Q: What does vdW-DF2 give for spinel ZnCr2Se4?
A: The a-axis length is 10.899 Å.
In the lab, ZnCr2Se4 (Fd-3m) shows a = 10.443 Å (cubic).

Q: What does HSEsol give for Ce1 Sn3 (space group #221) (remark: in its own antiferromagnetic order)?
A: The net magnetization is 0.00 Bohr magnetons per atom.

Q: What does G0W0 and the Bethe-Salpeter equation, for the lowest exciton, which may be dark or indirect give for pyrope (Mg3Al2Si3O12) (using the r²SCAN-relaxed structure)?
A: The computed optical energy gap is 8.02 eV.
Experiment gives it a band gap of 8.7 eV (pyrope, 300 K, normal-incidence specular reflectance).

Task: estimate the G0W0@r2SCAN result for alpha-sodium antimony disulfide (using the r²SCAN-relaxed structure).
Answer: computed Eg (direct) 1.99 eV
Measurements on NaSbS2 (alloy, Fm-3m) find a smallest direct gap of 2.0 eV (film, optical absorption).

Task: estimate the rVV10 result for BeAl6O10 (space group P21/c).
Answer: a-axis length 9.034 Å, unit-cell parameter b 14.003 Å, lattice constant c 9.674 Å and crystallographic angle β 90.02 °

Task: estimate the AM05 result for Rh2 Si1 (space group #62).
Answer: a-axis length 5.332 Å, unit-cell parameter b 3.917 Å and lattice constant c 7.394 Å
In experiments on Rh2 Si1 (Pnma), a = 5.41, b = 3.93, c = 7.38 Å (X-ray diffraction, on the paper's own axes).

Q: What does HSEsol give for zinc-blende cadmium(II) sulfide?
A: The formation energy is -0.76 eV atom⁻¹.
Measurements on it find a formation enthalpy of -147.6 kJ/mol (powder, 298 K, oxide melt drop solution calorimetry).

Q: What does HSE give for forsterite (magnesium orthosilicate) (space group #62) (using the r²SCAN-relaxed structure)?
A: The computed band gap is 6.69 eV.
Experimentally, Mg2SiO4 (Pnma) has a band gap of 8.4 eV (forsterite, single crystal).

Task: estimate the DD-r2SCANH result for sodium hexatitanate (space group #12) (using the r²SCAN-relaxed structure).
Answer: computed band gap 5.33 eV
In experiments on it, the band gap is 3.5 eV (powder).

Task: estimate the GGA-PBE result for α-calcium silicon nitride.
Answer: formation energy -1.20 eV atom⁻¹

Q: What does LAK give for delafossite cuprous chromite?
A: The Cr spin moment is 2.50 μB.
Experiment gives it an ordered moment of 2.8 μB (single crystal, for Cr, 5 K, neutron diffraction).

Task: estimate the r²SCAN result for hexagonal Laves phase zirconium dialuminide.
Answer: cohesive energy E_coh 4.90 eV atom⁻¹

Q: What does rVV10 give for aluminum?
A: The polycrystalline shear modulus G is 32.0 GPa, the tensile modulus (isotropic) is 84.7 GPa, the effective isotropic Poisson ratio is 0.322, the elastic tensor component C11 is 114 GPa, the elastic tensor component C12 is 61.8 GPa and the elastic tensor component C13 is 61.8 GPa.
Measurements on Al (Fm-3m) find a shear modulus of 27 GPa (99.5% pure), a Young's modulus of 70 GPa (thin rod), a Poisson's ratio of 0.346 (300 K), a C11 of 106.75 GPa (single crystal, 298 K) and a C12 of 61.3 GPa (cubic, single crystal, 298 K).

Q: What does optB86b-vdW give for zircon-type bismuth orthovanadate?
A: The elastic tensor component C33 is 270 GPa, the elastic tensor component C44 is 35.2 GPa and the elastic tensor component C66 is 8.6 GPa.

Task: estimate the RPBE result for calcite-type gallium borate (space group #167).
Answer: mean atomic volume 9.2 A^3/atom
Experiment gives GaBO3 (R-3c) a volume of 8.53 Å³/atom (100 K, diffraction).

Task: estimate the RPBE result for alpha-lithia.
Answer: formation energy -1.71 eV atom⁻¹
As measured, it has a formation enthalpy of -142.4 kcal/mol (fluorite type, 298 K).

Q: What does GGA-PBE give for Sr-122 (space group #139) (remark: in its own antiferromagnetic order)?
A: The net magnetization is 0.00 Bohr magnetons per atom.

Task: estimate the HSE result for Nb3Se5Cl7 (space group P21/m) (remark: it relaxed far from the starting structure).
Answer: computed Eg (direct) 2.24 eV
As measured, it has a band gap of 1.49 eV (monoclinic, 300 K).

Q: What does r²SCAN give for cubic Laves phase NbCo2?
A: The cohesive energy E_coh is 5.34 eV atom⁻¹.

Task: estimate the revPBE+D3 result for Sb2O3 (space group Fd-3m).
Answer: a-axis length 11.057 Å
Experiment gives it a = 11.16 Å (D6_1 (cubic), diffraction).

Q: What does r²SCAN give for cubic BZO (remark: of the electrons alone, at long wavelengths)?
A: The refractive index (RI) is 2.12 and the birefringence δ is 0.000.

Q: What does r2SCAN+rVV10 give for TiNiSb (space group F-43m)?
A: The formation energy is -0.56 eV atom⁻¹.

Q: What does SCAN give for C15 CaAl2 (space group #227)?
A: The a-axis length is 7.969 Å.
In the lab, it shows a = 8.04 Å (C15 (Cu2Mg type), diffraction).

Q: What does r2SCANh give for BIBO (BiBO)?
A: The mean atomic volume is 11.3 A^3/atom.
Experiment gives BiB3O6 (C2) a volume of 11.13 Å³/atom (diffraction).